revPBE+D3 predicts that gamma-Ag2WO4 (Fd-3m) (remark: D3 may have made this false) has an energy of formation of -1.13 eV per atom. As measured, Ag2WO4 (phase not stated) has a formation enthalpy of -221.2 kcal/mol (298 K). PBE0 predicts that copper indium telluride (I-42d, no. 122) has a lattice constant a of 6.242 Å and a lattice constant c of 12.522 Å. Measurements on it find a = 6.167, c = 12.34 Å (diffraction).